DFT results

formula; symmetry; case; theory; remark; result; measured
Na4O9P2Ti; Cmme, orthorhombic; Cd_Na center (site 1 of 3), on 1 of 8 sublattice sites; r²SCAN; -; "net spin moment of the cell 1 μB; largest spin moment on one atom 0.366 μB"; -
Al2AsSb; P3m1, trigonal; Sb_Al^{0} center (next to 1 As and 3 Sb), 36-atom cell, chemical potentials of the pure elements; PBEsol; -; formation energy 1.8 eV; -
C8MoSi7; R3m, rhombohedral; N_C center (site 5 of 8), with 12.5% nitrogen; GFN1-xTB (tight binding); -; density of states within about 0.4 eV of the Fermi level 0.222 states/eV per atom; -
PtNiAl2; Pmn21; -; PBEsol; -; volume 14 Å³/atom; -
CrGe2SeS2; Immm; -; r²SCAN; -; theoretical band gap 0.0 eV; -
B4P3N; P63mc; -; SevenNet-l3i5 (machine-learned potential); -; formation energy -0.3 eV/atom; -
LiGe; I41/a; (110) surface, 10.5 Å film; PET-OMAD-S (machine-learned potential); -; surface energy 0.5 J/m2; -
AlCuNi(100) surface; I4mm, tetragonal; 5.9 Å thick; PBEsol; -; work function 4.4 eV; -
HfZr2TiSO7; C2; -; PBEsol; doubtful; mean electron effective mass 0.91 m_e; -
zinc-blende aluminium arsenide(110) surface; -; 18.1 Å thick; RPBE; -; ionization energy 5.3 eV; AlAs (F-43m): ionisation energy 6 eV
argentic fluoride (AgF2); P21/c, monoclinic; freestanding sheet, 1-layer-thick film; PBE+D3(BJ); -; cleavage energy 0.5 J/m2; -
CsF6KSi(110) surface; F-43m, cubic; 6.1 Å thick; PBEsol; -; "mean distance to the nearest neighbour 1.948 Å; distance between the film's outermost nuclei 4.868 Å; shortest distance between two atoms 1.692 Å"; -
Fe2CoNi; P4/mmm; (110) surface, 6.1 Å film; LDA; -; "mean distance to the nearest neighbour 2.354 Å; distance between the film's outermost nuclei 4.079 Å; shortest distance between two atoms 2.305 Å"; -
4H-metallic silver(0001) surface; -; 16.3 Å thick; rSCAN; -; density of states within about 0.2 eV of the Fermi level 0.276 states/eV per atom; -
CClLa2(11-20) surface; R-3m, rhombohedral; 3.8 Å thick; PBE; -; work function 0.7 eV; -
Sb4SSe2Te3; -; neutral Sb vacancy (next to 2 S, 3 Se and 1 Te) in a sheet, 20-atom cell; PBE+D3(BJ); -; "theoretical widest gap near the Fermi level 0.868 eV; theoretical gap between filled and empty levels 0.000 eV"; -
HfO8Zr3; Pmm2, orthorhombic; Va_O^{0} center (site 5 of 6), 24-atom cell, chemical potentials of the pure elements; PBEsol; -; formation energy 6.0 eV; -
CuCrS2; R3m; neutral Cu-on-Cr antisite, 28-atom cell, from the pure elements; PBEsol; -; formation energy 1.3 eV; -
Se2Te2VW; P-6m2, hexagonal; Sb_Se center, on 1 of 8 sublattice sites; rVV10; -; "density of states within about 0.4 eV of the Fermi level 0.435 states/eV per atom; spin polarisation near the Fermi level -12.58 %; net spin moment of the cell 3.547 μB; largest spin moment on one atom 0.867 μB"; -
cubic boron monophosphide(110) surface; -; 14.4 Å thick; HSE06; -; theoretical smallest direct gap 2.174 eV; BP (F-43m): smallest direct gap 4.25 eV (film, photo- and electroreflectance)
BiSb3Te6; Pm, monoclinic; freestanding sheet, 2 monolayers; PBE+D3(BJ); -; cleavage energy 0.5 J/m2; -
AlGaInO6Y; R3, rhombohedral; -; PBEsol; -; formation energy -2.6 eV/atom; -
TaSnS4; P2/m; -; LDA; -; volume 20 Å³/atom; -
CoFe2Mn; P4/mmm, tetragonal; -; PET-OMat-S (machine-learned potential); -; volume 11 Å³/atom; -